Computed values

GaAl$_3$P$_3$N [No. 25] was studied in PBEsol, where its lowest ω$_{opt}$(Γ) (< 0 if imaginary) equals 89.78 1/cm.

bismuth selenide chloride [No. 59] was studied in SevenNet-l3i5+D3(BJ) (machine-learned potential), where its atomic volume equals 29.2 Å³/atom.

ReO3-type calcium zirconium hexafluoride ((001) biaxial strain, ε = +2.4%) was studied in PBEsol (remark: without LO-TO splitting), where its ω$_{max}$(Γ) equals 597 1/cm. Experimentally, unstrained CaZrF6 (Fm-3m) has a highest zone-centre phonon of 637 cm⁻¹ (powder, 295 K, micro-Raman).

dipotassium diselenide [No. 194] (using the KTe cell parameters) was studied in HSE06, where its calculated smallest direct gap equals 1.852 eV.

Within MS2, ZnLa$_2$ [No. 15] is found to have a density of electronic states g(E) within roughly 0.2 eV on either side of the Fermi level of 1.169 states/eV per atom.

Sc2Hf2O7 [C2/m] was studied in HSE06, where its lattice parameter along the a axis equals 6.617 Å, its lattice constant b equals 9.004 Å, its cell parameter along the c axis equals 5.442 Å, its density ρ equals 5.822 g/cc, its mean nearest-neighbour (NN) spacing equals 1.970 Å and its angle between the a and c axes of the conventional cell equals 100.5 deg.

SrY$_2$Te$_4$ [No. 10] was studied in GAM, where its formation enthalpy equals -1.09 eV/atom.

SrMgAg$_5$ [No. 119] was studied in PBEsol, where its lowest ω$_{opt}$(Γ) (< 0 if imaginary) equals 66.67 1/cm, its 300 K lattice-scattering resistivity in the basal plane equals 9.420 μΩ-cm, its phonon contribution to the c-axis resistivity at 300 K equals 10.60 μΩ-cm, its λ$_{ep}$ equals 0.228 and its 300 K electron mean free path equals 16.47 nm.